Computed values

With PBE+D3(BJ), we obtain for InGaSe₂ in P6̄m2, no. 187 a bulk modulus of 29 GPa. With PET-OMAD-S (machine-learned potential), we obtain for Pb2MgS2Se in P3m1 a bulk modulus of 56 GPa. As measured, unstrained HgS (cinnabar, P3121) has a bulk modulus of 19.4 GPa (diamond-anvil powder XRD). Calculations on beta-mercury sulfide in F4̄3m, no. 216 (cell parameters taken from CdS) with PET-OMat-S (machine-learned potential) yield a bulk modulus of 58 GPa. With SevenNet-l3i5 (machine-learned potential), we obtain for MgZn13 in Fm-3c a bulk modulus of 68 GPa. Calculations on Mg2Hg3Zn3S8 in P3m1 with PET-OMAD-S (machine-learned potential) yield a bulk modulus of 62 GPa. With MACE-MPA-0 (machine-learned potential), we obtain for CoCuGeSi in Pm, no. 6 a bulk modulus of 124 GPa. With EAM (force field), we obtain for CuCo₇ in Cmm2, no. 35 a bulk modulus of 181 GPa. In the lab, GaN (P63mc) shows a bulk modulus of 210 GPa (isotropic average of measured elastic constants). Calculations on gallium nitride with DFT-LDA yield a bulk modulus of 203 GPa.